Task: estimate the PBEsol0 result for SnCdSe2 in P3m1, No. 156.
Answer: calculated smallest direct gap 1.187 eV

Task: estimate the rVV10 result for C2H3P in Cmc21, No. 36 (at 1.5 GPa).
Answer: calculated smallest direct gap 2.779 eV

Task: estimate the revM11 result for AgZn2ScSe4 in Pm, No. 6.
Answer: calculated smallest direct gap 6.415 eV

Task: estimate the PBEsol result for TaP (tantalum phosphide) in I41md, No. 109 (under uniaxial strain of -0.8% in the [110] direction).
Answer: V/N 15 Å³/atom

Q: What does vdW-DF-C09 give for ordered Ba0.5Ca0.5Te in P4/mmm, No. 123?
A: The bulk elastic modulus is 40 GPa.

Task: estimate the HSE06@PBE result for KBe2BO3H2 in R32, No. 155.
Answer: calculated smallest direct gap 6.439 eV

Q: What does MACE-MPA-0 (machine-learned potential) give for K4CdCl6 (potassium hexachlorocadmate) in R-3c, No. 167 ((0001) biaxial strain, ε = -1.5%)?
A: The V/N is 30 Å³/atom.
When unstrained K4CdCl6 (R-3c) is measured, the volume is 28.41 Å³/atom (diffraction).

Task: estimate the LAK result for GaB3NPAs2 in Cm.
Answer: hole eff. mass (directional harmonic avg.) 0.283 m0 and optical transition energy (median) 5.882 eV

Q: What does HSE12s give for Gd2Zn2In in P4/mbm, No. 127?
A: The V/N is 24 Å³/atom.

Task: estimate the mBEEF result for Sr2PtAuIn12 in I4/mmm, No. 139.
Answer: V/N 26 Å³/atom

Task: estimate the r2SCAN result for Mg2In2S3Te2 in P-3m1, No. 164 (remark: doubtful: it includes the strain energy of another functional's geometry).
Answer: ΔEf -1.0 eV per atom

Task: estimate the r²SCAN+rVV10 result for Al3SbSeS2 in Cm.
Answer: ΔEf -0.4 eV per atom

Q: What does LDA give for C4H12Br4FeP in F-43m (at 1.5 GPa)?
A: The total magnetic moment per atom is 0.2 μB/atom.

Task: estimate the SCAN result for diamond cubic tin ([001], [110] shear strain component = +1.5%).
Answer: average DOS within approximately ±0.2 eV of the Fermi level 0.075 states/eV per atom, total energy per atom referenced to zero strain 0.460 meV/atom and shear stress σs 0.351 GPa

Task: estimate the vdW-DF2 result for Nb5Si3 in I4/mcm (at 8 GPa).
Answer: average DOS within approximately ±0.4 eV of the Fermi level 0.422 states/eV per atom

Task: estimate the HSE06 result for Co2Pd2Fe3 in I4mm, No. 107 (remark: doubtful: it includes the strain energy of another functional's geometry).
Answer: ΔEf -0.2 eV per atom